First-principles data

| Formula | Space group | Case | measured | Theory | Remark | Result |
|---|---|---|---|---|---|---|
| W2SSe2Te | P3m1, trigonal | - | - | LDA (VWN) | - | calculated energy gap between occupied and unoccupied states 0.140 eV |
| MgTiO3 | - | (0001) film, ~9 Å thick, outermost Ti replaced by Sn | - | HSE06 | - | calculated band gap 3.59 eV |
| InN | F-43m | Ge substituting for In, 1 in 16 | - | PBE | doubtful | substitution energy -0.43 eV |
| GaAlNP | P3m1, trigonal | As substituting for P (next to 1 Al and 3 Ga), biaxially strained by -1% in the ordered crystal's own (0001) plane, 1 out of 8 | - | SevenNet-0 (machine-learned potential) | - | substitution energy 0.41 eV |
| HfTi2Si3C6 | Cm, monoclinic | - | - | PBE | - | cell parameter a 5.601 Å; lattice parameter b 9.705 Å; lattice constant c 5.762 Å; crystallographic density Dx 4.824 g/cm³; avg. NN distance rNN 1.953 Å; ∠(a, c) of the conventional cell 108.8 ° |
| rock-salt NaF | Fm-3m, cubic | - | bulk modulus = 48.3 GPa (rock salt, single crystal, 298 K, adiabatic, from single-crystal elastic constants, ultrasonic pulse) | PW91 | - | compression modulus 48 GPa |
| LaNiC2 (010) | Amm2, orthorhombic | thickness t = 4.6 Å | - | r2SCAN | - | DOS within ~0.2 eV of EF 0.721 states/eV per atom |
| NaTi2O3 | P-3m1, trigonal | - | - | optB88-vdW | - | DOS within ~0.4 eV of EF 0.352 states/eV per atom |
| CaF2 | Pnma | - | CaF2 (Fm-3m): volume = 13.59 Å³/atom (diffraction) | PET-MAD-S 1.6 (machine-learned potential) | - | atomic volume 12.3 A^3/atom |
| Mg2ZnAl2Si3N8 | Pm | - | - | PBEsol | - | E_f -1.14 eV per atom |
| Ti3C2Si MAX phase | - | Al substituting for Si, on 1 of 8 sublattice sites | - | PBEsol | - | cell parameter a 3.044 Å; lattice constant c 17.68 Å; average distance from the impurity site to the 6 nearest atoms 2.740 Å; change in cell volume per atom 0.654 % |
| Al3In3Ga2P6As2 | P1, triclinic | - | - | r2SCAN | - | average distance between Al and its 4 nearest neighbours 2.398 Å |
| AlN | - | - | - | PBE | - | conduction-band effective mass 0.30 mₑ |
| WMoSe4 | P-1, triclinic | Sb substituting for Mo, on 1 of 4 sublattice sites | - | MACE-MPA-0+D3(BJ) (machine-learned potential) | - | substitution energy 3.64 eV |
| alpha-cristobalite-like CO2 (100) | P4_12_12, tetragonal | thickness t = 6.0 Å | - | PBE | - | γ_surf -0.90 J/m^2 |
| beta-PtI2 (010) | - | thickness t = 12.8 Å | - | PBE | doubtful: it includes the strain energy of another functional's geometry | γ_surf 0.37 J/m^2 |
| Ni4Fe3Pt | I4/mmm, tetragonal | - | - | MACE-MPA-0 (machine-learned potential) | - | transverse sound velocity vt of the polycrystalline aggregate 3.055 km/s; Debye temperature derived from elastic moduli 443.6 K |
| RuCoCuAl3 | Amm2, orthorhombic | - | - | PBE | - | E_f -0.50 eV per atom |
| Ti3CN2 | P-3m1 | Hf substituting for Ti (next to 3 C and 3 N), 8.33% Hf | - | r2SCAN | - | DOS within ~0.4 eV of EF 0.357 states/eV per atom |
| cubic perovskite BaRuO3 | Pm-3m, cubic | Pb substituting for Ba, on 1 of 7 sublattice sites | - | PBEsol | doubtful | substitution energy 4.39 eV |
| KTl2Bi (110) | Fm-3m, cubic | thickness t = 5.8 Å | - | PBE | doubtful | DOS within ~0.2 eV of EF 0.225 states/eV per atom |
| clinopyroxene MgGeO3 (001) | C2/c, monoclinic | thickness t = 10.3 Å | bulk MgGeO3 (Pbca): optical gap = 5.68 eV (polycrystal, 295 K, diffuse reflectance) | HSEsol | - | calculated band gap 3.75 eV |
| eta2-AlCu | - | neutral Cu on the Al site (next to 5 Al and 6 Cu), 30-atom cell, Al-rich growth conditions | - | r2SCAN | - | formation enthalpy 0.99 eV |
| TiO2-II | - | - | TiO2 (P42/mnm): volume = 10.39 Å³/atom (diffraction) | PBE+U | - | atomic volume 10.7 A^3/atom |
| TiPt3SSe7 | Pm | neutral Se vacancy (site 6 of 7), 24-atom cell, from the pure elements | - | MACE-MPA-0 (machine-learned potential) | doubtful: it includes the strain energy of another functional's geometry | formation enthalpy 1.39 eV |
| Ca2CrReO6 | Fm-3m, cubic | - | - | PBE | doubtful | crystallographic density Dx 5.918 g/cm³; avg. NN distance rNN 2.093 Å; cell parameter a 7.747 Å; average distance between Ca and its 12 nearest neighbours 2.739 Å |
| Sb4SSe2Te3 | - | sheet | - | PBEsol | doubtful | electron affinity χ 4.69 eV |
| KYF4 | - | (11-20) film, about 8 Å thick (on the ordered crystal's own axes), with Na for the outermost K | - | HSE06@PBE | - | ionization energy 9.75 eV |
| Al13Os4 | P-1, triclinic | neutral Al vacancy (site 2 of 7), cell size N_atoms = 34 | - | AM05 | - | DOS within ~0.4 eV of EF 0.294 states/eV per atom |
| NbW3Te6S2 | - | sheet | - | LDA | doubtful: it includes the strain energy of another functional's geometry | ΔE_mix vs. isostructural 2D W2Te3S and 2D Nb2Te3S 9.682 meV/atom |
| K2PtH4 | I4/mmm | - | - | HSE06@PBE | - | calculated band gap 3.83 eV |
| InGa3As4 | Amm2, orthorhombic | - | In0.25Ga0.75As (alloy, F-43m): band gap = 1.18 eV (film, strained on GaAs, optical measurement) | r2SCAN+rVV10 | - | calculated largest Eg near the Fermi energy 0.449 eV; calculated energy gap between occupied and unoccupied states 0.449 eV |